DFT results

vdW-DF-cx predicts that tolbachite (CuCl2) in C2/m has an average volume per atom of 21.5 Å³/atom. In the lab, CuCl2 (C2/m) shows a volume of 21.92 Å³/atom (diffraction).